Simulation summary

Crystal	Symmetry	System	Functional	Result	lab value
smithsonite (zinc(II) carbonate)	-	-1.5% (10-10) biaxial strain	DFT (PBE)	volume 9.6 Å³ per atom	unstrained ZnCO3 (R-3c): volume 9.39 Å³/atom (diffraction)
RuO4 (ruthenium tetraoxide)	C2/c, no. 15	-	r2SCAN+D3(BJ)	shortest distance from Ru to its first shell of neighbours 1.688 Å; longest distance from Ru to its first shell of neighbours 1.689 Å	-
LaLuAl2O6	I-42m, no. 121	-	HSE06@PBE	theoretical smallest direct gap 5.612 eV	-
MoSiC2	P6_3mc, no. 186	-	optB88-vdW	theoretical band gap 0.00 eV	-
Ba3In2O6	I4/mmm	-0.8% biaxial strain in the (100) plane	DFT (PBEsol)	mean electron mass 0.31 electron masses	-
NiTa2O6	P-1	+2% biaxial strain in the (001) plane	DFT (PBE)	net moment 0.22 μB per atom	-
TaCrN2	P3m1	-	MACE-MPA-0 (machine-learned potential)	volume 11.0 Å³ per atom	-
RbH8InN4	P4/n, no. 85	+0.75% (001) biaxial strain	PET-MAD-S 1.6+D3(BJ) (machine-learned potential)	volume 11.5 Å³ per atom	-
ordered Zr0.25Ti0.75N	Pm-3m, no. 221	ε_[001] = +1%, uniaxial	RPBE	volume 10.6 Å³ per atom	-
wurtzite InSb	P63mc	at 3 GPa	MACE-MPA-0 (machine-learned potential)	volume 33.8 Å³ per atom	InSb (F-43m) at ambient pressure: volume 33.98 Å³/atom (diffraction)
Ru2IrAg	Pmm2, no. 25	-0.5% (001) biaxial strain	DFT-LDA	theoretical band gap 0.00 eV	-
w-BN	P63mc	+1% uniaxial strain along [0001]	DFT (PBEsol)	energy relative to the unstrained cell 1.769 meV/atom; uniaxial stress, positive in tension 10.09 GPa	-
SnTiMoTe6	Cm, no. 8	-	rev-vdW-DF2	density 6.924 g/cm³; mean distance to the nearest neighbour 2.781 Å; lattice constant a 14.70 Å; lattice constant b 3.733 Å; lattice constant c 9.225 Å; β of the conventional cell 103.0 °	-
ScInN2	R-3m	-	DFT (PBE)	mean electron mass 0.71 electron masses	-
MnFePt6	Fm-3m, no. 225	-	SevenNet-l3i5 (machine-learned potential)	bulk modulus 243 GPa	-
BiSbPI	P3m1, no. 156	-	PBE+D3(BJ)	lattice constant a 3.975 Å; lattice constant c 25.31 Å; density 7.028 g/cm³; mean distance to the nearest neighbour 2.927 Å	-
cubic perovskite barium zirconium oxide	-	relaxed from Pm-3m	HSE06@PBE	theoretical band gap 4.97 eV	band gap 5.3 eV (cubic perovskite)
c-boron monophosphide	-	-	DFT (PBEsol)	Poisson's ratio (Hill average) 0.134; Vickers hardness (empirical estimate) 24.70 GPa; longitudinal speed of sound in a polycrystal 11.36 km/s; transverse speed of sound in a polycrystal 7.380 km/s; elastic Debye temperature 1066 K	Poisson's ratio 0.19, microindentation hardness 37 GPa (sphalerite, low-temperature form), Debye temperature 985 K
MoReS4	-	freestanding sheet, biaxial strain ε∥ = +1.6%	DFT (PBE)	mean distance to the nearest neighbour 2.397 Å; height between the outermost atoms 3.177 Å; shortest distance from Mo to its first shell of neighbours 2.406 Å; longest distance from Mo to its first shell of neighbours 2.471 Å	-
SnGe3Se4	Pm	-	GLLB-SC	mean electron mass 0.24 electron masses	-
Ni4AgCuSb2	Pm, no. 6	-	DFT (PBE)	theoretical band gap 0.00 eV	-
InTe	-	sheet, on the lattice of InSe	HSE06 hybrid DFT	theoretical band gap 1.79 eV	-
PtCoIr2O6	P2/m, no. 10	-	r2SCAN meta-GGA	net moment 0.01 μB per atom	-
ordered In0.4Al0.6N	R-3m, no. 166	-	DFT (PBEsol)	density 6.325 g/cm³; mean distance to the nearest neighbour 2.129 Å; lattice constant a 3.031 Å; lattice constant c 37.66 Å; mean distance from the Al site to its 6 nearest neighbours 2.088 Å	-